Simulation summary

According to DFT (LDA), the (11-20) surface of Zn2SSe (R3m) (film 5.8 angstroms in thickness) has a theoretical smallest direct gap of 2.488 eV. According to WC, rock-salt lead monotelluride (Fm-3m) has a theoretical smallest direct gap of 0.587 eV. In the lab, it shows a smallest direct gap of 0.32 eV (rocksalt, 300 K). At the HSE06@PBE level, the (11-20) surface of GaBiO3 (R3c) (film 11.0 angstroms in thickness) shows a theoretical smallest direct gap of 3.598 eV. At the DFT (PBE) level, the (10-10) surface of ZrHfC2 (R-3m) (film 3.8 angstroms in thickness) shows a theoretical smallest direct gap of 0.490 eV. According to HSE06@PBE, the (100) surface of BSbO4 (I-4) (film 4.8 angstroms in thickness) has a theoretical smallest direct gap of 5.381 eV. According to HSE06@PBE, the (110) surface of stishovite (silicon(IV) oxide) (film 11.9 angstroms in thickness) has a theoretical smallest direct gap of 6.074 eV. As measured, bulk SiO2 (P42/mnm) has an optical gap of 8.75 eV (single crystal, 290 K, optical absorption threshold). At the DFT (PBE) level, the (010) surface of GeSiO4 (Cmmm) (film 15.3 angstroms in thickness) shows a theoretical smallest direct gap of 1.936 eV. At the DFT (PBEsol) level, the (110) surface of NbNO (I41md) (7.0 Å film) shows a theoretical smallest direct gap of 1.813 eV. Experimentally, NbNO (P21/c) has an optical gap of 2.1 eV (at an unstated temperature, on a film). According to HSEsol, TiHf2S3Se3 (Cm) has a theoretical smallest direct gap of 1.008 eV. At the rev-vdW-DF2 level, a 2D form of In2SeS (R3m) (number of layers: 4) shows a theoretical smallest direct gap of 0.820 eV. At the DFT (r2SCAN) level, the (11-20) surface of BiAgBa (P63/mmc) (film 9.8 angstroms in thickness) shows a theoretical smallest direct gap of 0.599 eV. At the HSE06@PBE level, the (010) surface of PdPtSe4 (P21/c) (film 8.9 angstroms in thickness) shows a theoretical smallest direct gap of 0.965 eV. According to DFT (PBE), a 2D form of Mo3WO12 (Cm) (number of layers: 1) has a theoretical smallest direct gap of 2.039 eV. According to PBE0+D3(BJ), cuprite dicopper oxide has a theoretical smallest direct gap of 2.850 eV. In the lab, it shows a band gap of 2.2 eV (cuprite). According to HSEsol, Sb4SeTe5 (P2/m) has a theoretical smallest direct gap of 0.266 eV. At the DFT (PBE) level, the (11-20) surface of CdGePAs (R3m) (film 4.1 angstroms in thickness) shows a theoretical smallest direct gap of 1.142 eV. According to DFT (PBEsol), the (11-20) surface of In2CS (R3m) (film 5.7 angstroms in thickness) has a theoretical smallest direct gap of 0.458 eV. According to HSE06@PBE, the (10-10) surface of wurtzite zinc monoselenide (P63mc) (film 10.3 angstroms in thickness) has a theoretical smallest direct gap of 2.726 eV. In experiments on bulk ZnSe (wurtzite, P63mc), the band gap is 2.8 eV (300 K, direct). At the PBE0@PBE level, the (100) surface of zircon-type ZrSiO4 (film 9.9 angstroms in thickness) shows a theoretical smallest direct gap of 7.253 eV. According to DFT (r2SCAN), a sheet of 1T-HfS2 (P-3m1) (3 layers) has a theoretical smallest direct gap of 2.266 eV. At the WC level, a 2D form of Sb2Te3 (antimony tritelluride) (R-3m) (number of layers: 1) shows a theoretical smallest direct gap of 0.961 eV. According to DFT (PBE), the (010) surface of AlInSc2N4 (C2/m) (film 7.9 angstroms in thickness) has a theoretical smallest direct gap of 0.649 eV. According to HSE06@PBE, the (10-10) surface of wurtzite indium monophosphide (P63mc) (film 7.3 angstroms in thickness) has a theoretical smallest direct gap of 1.743 eV. When InP (P63mc) is measured, the band gap is 1.42 eV (nanostructure, 300 K, photoluminescence). At the HSE06@PBE level, a 2D form of MoSTe (Cm) (number of layers: 3) shows a theoretical smallest direct gap of 1.526 eV. According to DFT (PBEsol), the (100) surface of tetragonal zirconium oxide (film 7.2 angstroms in thickness) has a theoretical smallest direct gap of 3.509 eV. Experimentally, ZrO2 (tetragonal, P42/nmc) has a smallest direct gap of 5.87 eV (film, nanostructure, 5 nm layers in Al2O3 nanolaminate, Al2O3 absorption subtracted, optical transmission and reflection). At the HSEsol level, the (111) surface of vacancy-ordered double perovskite rubidium hexachloropalladate(IV) (Fm-3m) (film 11.4 angstroms in thickness) shows a theoretical smallest direct gap of 2.532 eV. At the hybrid DFT (HSE06) level, GaAgCs2Cl6 (P-3m1) shows a theoretical smallest direct gap of 3.827 eV. At the HSE06@PBE level, the (0001) surface of corundum-type indium sesquioxide (R-3c) (film 7.4 angstroms in thickness) shows a theoretical smallest direct gap of 2.847 eV. Experimentally, bulk In2O3 (cubic, Ia-3) has a band gap of 2.8 eV. At the rev-vdW-DF2 level, a 2D form of Sn3ZrS8 (C2/m) (number of layers: 1) shows a theoretical smallest direct gap of 1.165 eV. According to PW91, Mg2Zn3S3Se2 (R3m) has a theoretical smallest direct gap of 2.145 eV. At the PBE+D3 level, the (010) surface of BaSeS (Cc) (film 4.8 angstroms in thickness) shows a theoretical smallest direct gap of 1.765 eV. According to DFT (PBE), the (11-20) surface of Si2CGe (P3m1) (film 6.8 angstroms in thickness) (remark: doubtful: the gap is so narrow that the bands may be crossed or inverted) has a theoretical smallest direct gap of 0.514 eV.